{"formula": "Rh₆YSi₃B", "sg": "P6̄m2", "xc": "linear response in PBEsol", "λ_ep": 0.28}
{"formula": "CsNi₂Te₃ (cesium nickel telluride)", "sg": "P3̄m1", "xc": "r2SCAN+rVV10", "calculated E_g [eV]": 0.31}
{"formula": "V₃Na₂O₆F₅", "sg": "Cc", "xc": "DFT-r2SCAN", "mass per unit volume [g/cc]": 3.34, "formation energy with respect to competing phases [meV per atom]": 46, "E_coh [eV atom⁻¹]": 5.09}
{"formula": "RuGaAl intermetallic", "sg": "P4/mmm", "xc": "DFT-PBEsol", "square-wire resistivity ρ (w = 8 nm, T = 300 K) [micro-ohm cm]": 73.9}
{"formula": "CdBaAsI", "sg": "P3̄m1", "case": "carriers: electrons", "xc": "PBEsol, with the gap widened to HSE06's", "optical dielectric constant ε_∞ with the gap opened to match HSE06": 7.6, "static relative permittivity ε_r with the bandgap opened to match HSE06": 12.7}
{"formula": "breithauptite (nickel antimonide)", "sg": "P6₃/mmc", "xc": "DFT-PBEsol", "square-wire resistivity ρ (w = 8 nm, T = 300 K) [micro-ohm cm]": 21.0}
{"formula": "Nb₂BTe₂", "sg": "P3̄m1", "xc": "optB88-vdW", "cell volume per atom [Å³/atom]": 20.8}
{"formula": "KAuTe (potassium gold telluride)", "sg": "Pmma", "xc": "DFT-r2SCAN", "calculated E_g [eV]": 1.72}
{"formula": "LiCo2AuO4", "sg": "P-3m1", "xc": "r2SCAN+U", "cell volume per atom [Å³/atom]": 9.5}
{"formula": "Sb2OS2", "sg": "P21/m", "xc": "r2SCAN, averaged at 300 K", "average hole effective mass [m_e]": 0.15}
{"formula": "LiGaS₂ (lithium thiogallate)", "sg": "I4̄2d", "xc": "DFT-r2SCAN", "highest zone-centre vibrational wavenumber excluding the longitudinal-optical (LO) shift [cm⁻¹]": 380, "wavenumber of the most intense Raman band in the 120–400 cm⁻¹ region [cm⁻¹]": 284, "absolute Raman efficiency of the dominant line in the 120–400 cm⁻¹ window [10⁻⁹ per cm and steradian]": 419.2, "Raman efficiency summed over all non-longitudinal modes between 120 and 400 cm⁻¹ [10⁻⁹ per cm and steradian]": 756.9, "Raman area ratio A_peak/A_total (strongest peak within 120–400 cm⁻¹ over full spectrum) [%]": 55}
{"formula": "Sr₄SiI₄", "sg": "C2/m", "case": "NSP calculation", "xc": "r2SCAN+rVV10", "mass per unit volume [g/cc]": 4.08, "E_coh [eV atom⁻¹]": 3.56}
{"formula": "TlNbO₃ (thallium niobate)", "sg": "C2/c", "xc": "DFT-r2SCAN", "conduction-band effective mass [m_e]": 0.80}
{"formula": "Ca₂AuN (calcium gold nitride)", "sg": "Cmcm", "xc": "DFT-r2SCAN", "formation energy from the elements [eV atom⁻¹]": -0.92}
{"formula": "CdSb₂Se₄", "sg": "R3̄m", "xc": "r2SCAN+rVV10", "static dielectric constant ε_0": 73.1}
{"formula": "Ni₃TeO₆ (nickel orthotellurate)", "sg": "R3", "xc": "DFT-r2SCAN", "remark": "the magnetic order is undecided", "net magnetization [μB/atom]": 0.00}
{"formula": "ThReCN2", "sg": "P4/mmm", "xc": "r2SCAN, intrinsic part, bands filled at 300 K", "intrinsic spin Hall conductivity calculated with r²SCAN [ħ/e S/cm]": -185, "σ_SH (r2SCAN, spin ∥ spin current) [ħ/e S/cm]": 130}
{"formula": "NdNi4As3", "sg": "P4/mmm", "xc": "a learned potential, at 300 K with vibrations, on a structure that the potential relaxed and DFT didn't", "V(300 K) from an ML potential including phonons [Å³/atom]": 15.33}
{"formula": "ZrNb₅Ga₂ intermetallic", "sg": "P4̄m2", "xc": "DFT-r2SCAN", "net magnetization [μB/atom]": 0.00}
{"formula": "LaCo₆Ni₆B₆ (lanthanum cobalt nickel boride)", "sg": "R3̄m", "xc": "a learned potential, at 300 K with vibrations, on a structure that the potential relaxed and DFT didn't", "V(300 K) from an ML potential including phonons [Å³/atom]": 10.12}
{"formula": "RbKMoO₄ (rubidium potassium molybdenum oxide)", "sg": "C2/m", "xc": "DFT-HSE06", "calculated direct gap E_g^dir [eV]": 6.06}
{"formula": "Rb₂HfF₆ (rubidium hexafluorohafnate)", "sg": "P3̄m1", "xc": "DFT-r2SCAN", "r2SCAN-calculated ε_inf": 2.13}
{"formula": "Cs₂PtH₆ (cesium platinum hydride)", "sg": "Fm3̄m", "xc": "DFT-HSE06", "calculated E_g [eV]": 4.86}
{"formula": "Zr₂BS MAX phase", "xc": "DFT-r2SCAN", "Fermi velocity (RMS average) [10⁵ m/s]": 5.19, "plasma frequency anisotropy ω_p,mid/ω_p,min": 2.9}
{"formula": "AcOsN₃ (actinium osmium nitride)", "sg": "Pm3̄m", "xc": "r2SCAN+rVV10", "formation energy from the elements [eV atom⁻¹]": -0.59}
{"formula": "CuTe (copper monotelluride)", "sg": "P4/nmm", "xc": "r2SCAN+rVV10", "cell volume per atom [Å³/atom]": 22.7, "expt.": "CuTe (Pmmn): volume = 21.37 Å³/atom (diffraction)"}
{"formula": "K16O7(O2)", "sg": "Immm", "xc": "DFT-r2SCAN", "net magnetization [μB/atom]": 0.00}
{"formula": "KIrCdH6", "sg": "F-43m", "xc": "DFT-r2SCAN", "formation energy from the elements [eV atom⁻¹]": -0.08}
{"formula": "cubic perovskite sodium antimonate", "xc": "DFT-r2SCAN", "formation energy from the elements [eV atom⁻¹]": -1.67}
{"formula": "Ho₂CuSb₄ (holmium copper antimonide)", "sg": "C2/m", "xc": "r2SCAN+rVV10", "remark": "4f moments left out", "net magnetization [μB/atom]": 0.00}
{"formula": "SbSBr", "sg": "Pmmn", "xc": "r2SCAN+D4", "cell volume per atom [Å³/atom]": 28.9, "expt.": "SbSBr (Pnma): volume = 26.18 Å³/atom (diffraction)"}
{"formula": "Rh₃CdIn₂ intermetallic", "sg": "P3̄m1", "xc": "linear response in PBEsol", "λ_ep": 0.05}